First-principles data

TiTa$_2$ZrSi$_4$ (Pmmm, no. 47)
functional: DFT (PBEsol)
energy of formation: -0.4 eV/atom

CrZnLi$_2$F$_7$ (Ima2, no. 46)
functional: DFT (r2SCAN)
largest spin moment on one atom: 2.870 μB

MoBr$_3$ (P6$_3$/mcm, no. 193), +1.6% (10$\bar{1}$0) biaxial strain
functional: PBE+D3(BJ)
density of states within about 0.2 eV of the Fermi level: 0.139 states/eV per atom
spin polarisation near the Fermi level: 27.67 %
largest spin moment on one atom: 1.769 μB
energy relative to the unstrained cell: 2.286 meV/atom
mean in-plane stress, positive in tension: 0.885 GPa

AlAsO$_4$ (I$\bar{4}$, no. 82)
functional: DFT-LDA
bulk modulus: 24 GPa
experimental value: AlAsO4 (low-quartz type, P3121): bulk modulus 36 GPa (single crystal, single-crystal X-ray diffraction in diamond-anvil cell)

Sn$_3$S$_4$Se$_2$, free-standing 2D crystal, +1.5% in-plane uniaxial strain perpendicular to the shortest lattice vector
functional: PBE+D3
ionization energy: 6.2 eV

Sn2SSe3, sheet, on the lattice of Mo2SSe3
functional: DFT (r2SCAN)
remark: doubtful
density of states within about 0.2 eV of the Fermi level: 0.312 states/eV per atom

SnZnO$_3$ (R3c, no. 161), +1% (0001) biaxial strain
functional: DFT (PBE)
remark: without LO-TO splitting
top optical phonon: 629 cm-1

ordered Sc$_{0.25}$In$_{0.75}$N (Pm$\bar{3}$m, no. 221), -1.2% [111] uniaxial strain
functional: PBE0
calculated smallest direct gap: 2.251 eV

FeLiF$_3$ (Cmc2$_1$, no. 36), +2.4% (001) biaxial strain
functional: mBJ
remark: doubtful: so small a gap may close between the k-points
calculated band gap: 0.1 eV

CuNi (Cmmm, no. 65)
functional: rev-vdW-DF2
remark: doubtful: it includes the strain energy of another functional's geometry
energy of formation: 0.1 eV/atom

HgZnSTe (Pmm2, no. 25)
functional: DFT-LDA
energy of formation: -0.4 eV/atom

InLuSr$_2$ (Fm$\bar{3}$m, no. 225), in the unit cell of Sr$_2$LaIn
functional: DFT (PBE)
mean distance to the nearest neighbour: 3.676 Å
mean distance from the Lu site to its 8 nearest neighbours: 3.676 Å